Calculated properties

Formula  Symmetry  System  Theory  Volume [Å³ per atom]  expt.
Pb4HgSeTe4  I4mm, no. 107  -  PBEsol  31.2  -
FePtAuCu  I-4m2, no. 119  -  MS2  14.0  -
Sc2Pb  P4/nmm, no. 129  -  PBEsol  23.7  -
ordered Mg0.25Hg0.75Se  Pmm2, no. 25  -  SevenNet-l3i5 (machine-learned potential)  30.0  -
In4CuO7  C2/m, no. 12  at 16 GPa  HSE12s  10.8  -
Li2O  Pnma  +3% biaxial strain in the (100) plane  rigid-ion Morse (force field)  8.1  unstrained Li2O (Fm-3m): volume = 8.18 Å³/atom (diffraction)
Hf4AlC2Se  P-6m2, no. 187  +0.75% biaxial strain in the (0001) plane  PBEsol  16.1  -
BeMgGe2P4  I-4, no. 82  -  TM  19.3  -
Ca3Ni7SiGe  R-3m  R-3m order with 0% unlike pairs  r2SCAN  14.8  -
LiFePb2O6  I4/m  -  PBEsol  10.8  -
YAgMo2O8  P-3m1, no. 164  -  r2SCAN+rVV10  16.4  -
CaSn2S3  P-3m1, no. 164  at 1.5 GPa  PET-MAD-S 1.6 (machine-learned potential)  23.9  -